Q: What does r2SCAN meta-GGA give for Y3Co2Ga (space group P4/mmm) (-2.25% biaxial strain in the (001) plane, other dimensions held) (remark: without LO-TO splitting)?
A: The highest optical phonon frequency at Γ is 195 cm^-1.

Task: estimate the r2SCAN meta-GGA result for In2Ga3N5 (space group Imm2).
Answer: enthalpy of formation -0.4 eV atom⁻¹

Q: What does GGA-PBEsol give for In4Ga3P3As4 (space group R3m) (-3% uniaxial strain along [0001])?
A: The strain energy per atom is 7.808 meV per atom and the uniaxial stress (tension positive) is -3.356 GPa.

Task: estimate the mBEEF result for TiMnRhSn (space group F-43m) (on the lattice of TiMnCoSn).
Answer: max. atomic spin moment m_s 0.001 μ_B

Task: estimate the GGA-PBEsol result for In2SnPd (space group Cmmm).
Answer: DOS within ~0.2 eV of E_F 0.526 states/eV per atom and average v_F 7.972 10⁵ m/s

Task: estimate the HSE06 hybrid DFT result for antiferrodistortive TiSrO3 (+1.2% shear strain between [110] and [001]).
Answer: computed min. direct gap 3.376 eV, strain energy per atom 0.634 meV per atom and shear stress 1.412 GPa
Experiment gives unstrained TiSrO3 (perovskite, I4/mcm) a band gap of 3.26 eV (single crystal, 3 K, optical absorption).

Q: What does GGA-PBEsol give for Ga2Au3Ba (space group P6/mmm)?
A: The mean atomic volume is 21 Å³/atom.

Task: estimate the TASK result for InPS3 (space group Cmc2_1).
Answer: harmonic mean of the directional hole effective masses 0.588 m_e